Calculated properties

PBEsol predicts that Cd1 Hg1 S2 (P3m1) has a unit-cell edge length a of 4.150 angstrom, a c-axis lattice parameter of 6.751 angstrom, a ρ of 6.220 g/cm³, an average distance from each atom to its closest neighbor of 2.534 angstrom, a minimum distance from S to its nearest neighbors of 2.528 angstrom and a distance from S to its farthest first-shell neighbor of 2.552 angstrom.
r2SCAN predicts that Pt1 Se4 Sn1 (Imma) has a mean atomic volume of 26 Å^3/atom.
HSE06 predicts that Pb4 S2 Se1 Te1 (C2/m) has a frequency of the highest optical mode at Γ in the computed cell of 184.5 cm⁻¹ and a mixing energy relative to Pb$_4$S$_3$Te and Pb$_4$Se$_3$Te in the C2/m structure of -1.825 meV/atom.
HSE06 gives Ag1 C1 N1 S1 (R3m) a computed minimum direct band gap of 3.802 eV.
r2SCAN gives LaScO$_3$ (lanthanum scandate) (R$\bar{3}$) a mean atomic volume of 14 Å^3/atom. When LaScO3 (Pnma) is measured, the volume is 13.31 Å³/atom (diffraction).
PBEsol predicts that Ga1 La1 Pt2 (R$\bar{3}$m) has an electron-phonon resistivity at 300 K of 18 μΩ cm.
PBEsol+SOC gives Sc4TiVCo6 (C2/m) an average DOS within approximately ±0.4 eV of the Fermi level of 0.839 states/eV per atom and a maximum magnitude of the site-projected orbital moment of 0.034 μ_B.
BEEF-vdW gives Al4 Ni1 (R$\bar{3}$m) a mean atomic volume of 15 Å^3/atom.